Computed values

formula & symmetry & experiment & functional & result \\
\hline
alpha-tin(II) oxide & - & volume = 17.48 Å³/atom (diffraction) & r²SCAN+U & average volume per atom 17.9 Å3/atom \\
tetragonal Fe₅Co₄Ga & P4/mmm, #123 & - & r2SCAN meta-GGA & maximum on-site magnetic moment 3.09 Bohr magnetons; saturation magnetisation μ_0M_s 0.00 T; abs((N_↑ − N_↓)/(N_↑ + N_↓)) at EF 0.0 %; lowest energy among non-FM spin configurations, referenced to FM -12 meV per magnetic atom \\